Calculated properties

Task: estimate the r2SCAN meta-GGA result for Zr2CSe MAX phase (P63/mmc).
Answer: volume per atom 16.5 Å^3/atom

Q: What does a calculation of effective masses (r2SCAN on PBE0's structure, without spin-orbit coupling) give for triclinic ordered Mg2.5Cd0.5TeO6 (P1)?
A: The magnitude of the exchange splitting of the valence band edge is 0.00 eV.

Q: What does r2SCAN meta-GGA give for hexagonal NdAuSb (P63/mmc) (remark: 4f levels left out)?
A: The calculated energy band gap is 0.00 eV.

Q: What does r2SCAN meta-GGA give for monoclinic Tl2HgHfSe4 (C2/c)?
A: The hole effective mass in the lightest direction is 0.17 m₀, the maximum eigenvalue of the hole effective-mass tensor is 0.69 m₀, the DOS effective mass md* for holes is 0.35 m₀, the splitting between the top two valence bands at the VBM is 0.83 eV, the smallest separation ΔE_min to the next band for near-edge hole states is 0.68 eV and the magnitude of the exchange splitting of the valence band edge is 0.00 eV.

Q: What does r2SCAN meta-GGA give for rhombohedral Ca3Ag7Ga2 (R-3m)?
A: The volume per atom is 20.9 Å^3/atom.

Q: What does HSE06 hybrid DFT give for monoclinic Rb2BaNb2O7 (C2/m)?
A: The calculated energy band gap is 3.14 eV.

Task: estimate the HSE06 hybrid DFT result for CsCaI3 (Pm-3m).
Answer: calculated minimum direct energy gap 5.07 eV

Q: What does r2SCAN+rVV10 give for monoclinic SrPbI4 (P2/c)?
A: The heat of formation is -1.29 eV per atom.

Q: What does r2SCAN meta-GGA give for hexagonal BaPdHg (P-6m2)?
A: The magnetic moment per atom is 0.00 μB/atom.

Task: estimate the HSE06 hybrid DFT result for Cs2TlAsTe (C2/m).
Answer: calculated energy band gap 1.51 eV

Task: estimate the HSE06 hybrid DFT result for rhombohedral Ca2Sn2GeTe5 (R-3m).
Answer: calculated energy band gap 1.01 eV

Q: What does PBE, for the best-conducting or the mean polarisation give for tetragonal Pt2NiGe (I4/mcm) (wavelength: 633, thickness: 10)?
A: The lowest plasmon energy for the electric field along the most conductive direction or averaged over directions is 15.69 eV.

Task: estimate the Boltzmann equation in PBEsol result for orthorhombic K2CuP (Cmcm) (temperature: 300).
Answer: PBEsol mean lattice thermal conductivity κL at room temperature 1.66 W/m-K

Q: What does DFT (PBEsol) give for Lu2Rh2Pb (Cmmm)?
A: The heat of formation is -0.68 eV per atom.

Q: What does r2SCAN+rVV10 give for monoclinic LiBaBS3 (P21/c)?
A: The volume per atom is 21.2 Å^3/atom.
When it is measured, the volume is 21.44 Å³/atom (diffraction).

Q: What does r2SCAN+D3 give for K(NH3)2NH2 (C2221)?
A: The magnetic moment per atom is 0.00 μB/atom.